Simulation summary

[MS0] Sc4BiTe2Se (I4/mmm, #139) (remark: doubtful: it includes the strain energy of another functional's geometry): formation energy per atom = -1.15 eV per atom
[r2SCAN meta-GGA] MnFeCo2 (P4/mmm, #123): formation energy per atom = -0.23 eV per atom
[HSE06 hybrid DFT] Y8Co3IrPd2 (Pm): formation energy per atom = -0.37 eV per atom
[r2SCAN+rVV10] Hf8Ni4As3P (Cm, #8) (remark: doubtful: it includes the strain energy of another functional's geometry): formation energy per atom = -0.92 eV per atom
[DFT (PBEsol)] KInS2 (Pna21, #33): formation energy per atom = -0.94 eV per atom
[r2SCAN-L] PdNb2Se6 (C2/m, #12) (remark: doubtful: it includes the strain energy of another functional's geometry): formation energy per atom = -0.77 eV per atom
[PET-OMat-S (machine-learned potential)] Ge2SbTe4 (C2/m): formation energy per atom = -0.05 eV per atom
[MACE-MPA-0 (machine-learned potential)] LaCu3P2 (C2/m, #12): formation energy per atom = -0.63 eV per atom
[HSE06 hybrid DFT] ScIn2Ga2N5 (Cm, #8): formation energy per atom = -0.49 eV per atom
[SevenNet-l3i5 (machine-learned potential)] TiVSi4 (C2/m, #12): formation energy per atom = -0.49 eV per atom
[BLYP+D3] Cu4AlGa3Se2Te6 (P1, #1) (remark: doubtful: it includes the strain energy of another functional's geometry): formation energy per atom = -0.33 eV per atom
[DFT (PBEsol)] Y3Se2S2 (C2/m, #12): formation energy per atom = -2.06 eV per atom
[MS0] MgAgO2 (Cmmm, #65): formation energy per atom = -1.50 eV per atom
[HSE06 hybrid DFT] Zn2PAs3 (Cmc21, #36) (remark: doubtful: it includes the strain energy of another functional's geometry): formation energy per atom = -0.15 eV per atom
[AM05] WVO4 (I41md, #109) (remark: doubtful: it includes the strain energy of another functional's geometry): formation energy per atom = -2.14 eV per atom
[DFT (PBEsol)] Ti4CN2 (P1): formation energy per atom = -1.43 eV per atom
[DFT (PBEsol)] lithium chloride (LiCl) (P63/mmc, #194): formation energy per atom = -1.86 eV per atom; vs observed: LiCl (Fm-3m): formation enthalpy = -409 kJ/mol (298 K, thermochemical tables)
[DFT-LDA] HfSnSe2Te2 (C2/m, #12) (remark: doubtful: it includes the strain energy of another functional's geometry): formation energy per atom = -0.63 eV per atom
[HSE06 hybrid DFT] Co8NiPt2 (Cm, #8) (remark: doubtful: it includes the strain energy of another functional's geometry): formation energy per atom = -0.22 eV per atom
[vdW-DF2] Ga8Se3S5 (Cm, #8) (remark: doubtful: it includes the strain energy of another functional's geometry): formation energy per atom = -0.64 eV per atom
[DFT (PBEsol)] Lu6Al2N (Fm-3m): formation energy per atom = -0.59 eV per atom
[r2SCAN+D3(BJ)] Sr2CaRuO6 (Fm-3m, #225) (remark: not the ground state): formation energy per atom = -2.41 eV per atom
[optB88-vdW] CaLa2Ir (R-3m) (remark: doubtful: it includes the strain energy of another functional's geometry): formation energy per atom = -0.39 eV per atom
[LAK] A15 triniobium tin (Pm-3n, #223): formation energy per atom = -0.21 eV per atom; vs observed: NbSn0.3333 (alloy, Pm-3n): formation enthalpy = -21.59 kJ/mol (298 K, Knudsen effusion mass spectrometry at high temperature)
[MS0] SrSn2Ge2 (P-3m1, #164) (remark: doubtful: it includes the strain energy of another functional's geometry): formation energy per atom = -0.26 eV per atom
[DFT (PBEsol)] Li5NBr2 (Immm, #71): formation energy per atom = -1.06 eV per atom
[BEEF-vdW] Hf6Zr2C4N (C2/m, #12) (remark: doubtful: it includes the strain energy of another functional's geometry): formation energy per atom = -0.93 eV per atom
[PET-OMat-S+D3(BJ) (machine-learned potential)] InGa4P4Sb (Imm2): formation energy per atom = -0.26 eV per atom
[MS-B86bl] Sb2STe2 (Pm, #6), nanosheet, 1 ML (remark: doubtful: it includes the strain energy of another functional's geometry): formation energy per atom = -0.11 eV per atom
[DFT (PBEsol)] Zr3Co2PdAl3 (P-62m, #189): formation energy per atom = -0.66 eV per atom
[DFT (PBEsol)] WTiO4 (P21, #4): formation energy per atom = -2.45 eV per atom
[PET-OMat-S+D3(BJ) (machine-learned potential)] In2Ga3As4Sb (Imm2, #44): formation energy per atom = -0.19 eV per atom